{"compound": "tetragonal Mg1 N4 O1 Sc4", "space_group": "I4/m, no. 87", "method": "DFT-HSE06", "computed band gap [eV]": 1.80}
{"compound": "tetragonal Fe2 Nb1", "space_group": "I4/mmm, no. 139", "method": "r²SCAN+rVV10", "density [g/cm³]": 8.30, "energy above competing phases [meV/atom]": 56, "cohesive energy [eV/atom]": 5.51, "states at Fermi level [per eV per atom]": 0.53}
{"compound": "orthorhombic N1 Sb1", "space_group": "Pca2₁, no. 29", "method": "SCAN", "volume [Å³ per atom]": 20.6}
{"compound": "Fe2MnAl", "space_group": "Amm2", "experiment": "Fe2MnAl (Fm-3m): saturation moment per atom = 0.3425 μB (2 K, spontaneous magnetization)", "method": "DFT-r2SCAN", "magnetic moment [μB per atom]": 2.00}
{"compound": "hexagonal Mo1 Rh8", "space_group": "P6̄m2, no. 187", "method": "DFT-r2SCAN", "shear modulus [GPa]": 121, "Young's modulus [GPa]": 319}
{"compound": "orthorhombic B1 Cu1 S2", "space_group": "Pmc2₁, no. 26", "method": "AFQMC on cohesion (with the RPA's size correction)", "cohesive energy by AFQMC [eV per atom]": 4.37, "share of the cohesive energy that comes from correlation [%]": 44}
{"compound": "monoclinic Bi1 Se2", "space_group": "C2/m, no. 12", "method": "a photovoltaic cell's simulation (drift-diffusion, with HSE06's gap and AMSET on r²SCAN's bands)", "cell efficiency under the laser at 520 nm [%]": 13.2, "fill factor under the laser at 520 nm [%]": 71, "short-circuit current per watt under the laser at 520 nm [mA/W]": 419, "open-circuit voltage under the laser at 520 nm [V]": 0.45}
{"compound": "tetragonal Fe4 Ga1 Mn1 O24 Sc2 Y8", "space_group": "I4₁, no. 80", "method": "DFT-r2SCAN", "computed band gap [eV]": 0.88}
{"compound": "Pt2MoO7", "space_group": "P21/c", "method": "DFT-PBEsol", "formation energy [eV per atom]": -1.10}
{"compound": "(110) tetragonal Al2 Co1 V1 surface", "space_group": "P4/mmm, no. 123", "method": "DFT-r2SCAN", "work function [eV]": 4.47}
{"compound": "trigonal Cu1 Mg1 Zn3", "space_group": "P3m1, no. 156", "method": "DFT-r2SCAN", "density [g/cm³]": 6.44, "energy above competing phases [meV/atom]": 29, "cohesive energy [eV/atom]": 2.13, "states at Fermi level [per eV per atom]": 0.22}
{"compound": "(001) orthorhombic Fe2 Ge1 Mn1 Os1 Ta1 surface", "space_group": "Cmc2₁, no. 36", "method": "r²SCAN+rVV10", "surface energy [J/m²]": 2.62}
{"compound": "monoclinic B1 Ir3 Sb1", "space_group": "P2₁/m, no. 11", "method": "r²SCAN+rVV10", "formation energy [eV per atom]": -0.06}
{"compound": "orthorhombic Ba1 Ga2 Se5 Sr1", "space_group": "Pbca, no. 61", "method": "r²SCAN+rVV10", "magnetic moment [μB per atom]": 0.00}
{"compound": "orthorhombic Au1 Bi1 Cs2", "space_group": "Cmcm, no. 63", "method": "DFT-r2SCAN", "formation energy [eV per atom]": -0.55}
{"compound": "orthorhombic Al2 Cu1 N4 P1", "space_group": "Pmn2₁, no. 31", "method": "DFT-r2SCAN", "magnetic moment [μB per atom]": 0.00}
{"compound": "chalcopyrite CdSiAs₂", "experiment": "band gap = 1.6 eV", "method": "DFT-HSE06", "computed band gap [eV]": 1.44}
{"compound": "orthorhombic F8 Mo1 V1", "space_group": "Amm2, no. 38", "method": "r²SCAN+U+rVV10", "density [g/cm³]": 2.86, "energy above competing phases [meV/atom]": 99}
{"compound": "Sn4TeS3", "space_group": "Pm-3m", "system": "(310) surface", "method": "r²SCAN+rVV10", "remark": "perhaps lowered by a distortion", "surface energy [J/m²]": 0.18}
{"compound": "tetragonal Li1 Mn1 Si1", "space_group": "P4/nmm, no. 129", "method": "DFT-r2SCAN", "density [g/cm³]": 3.20, "energy above competing phases [meV/atom]": 148, "cohesive energy [eV/atom]": 3.34, "states at Fermi level [per eV per atom]": 0.27}
{"compound": "FeCoIrPt", "space_group": "P42/mmc", "method": "DFT-r2SCAN", "magnetic moment [μB per atom]": 0.00}
{"compound": "tetragonal Bi1 F1 O1", "space_group": "I4̄, no. 82", "method": "DFT-r2SCAN", "formation energy [eV per atom]": -1.85}
{"compound": "cubic Nb2 O5 Ta1", "space_group": "Pm3̄n, no. 223", "method": "DFT-r2SCAN", "magnetic moment [μB per atom]": 0.00}
{"compound": "CrSeI", "space_group": "P-3m1", "method": "r²SCAN+rVV10", "formation energy [eV per atom]": -0.69}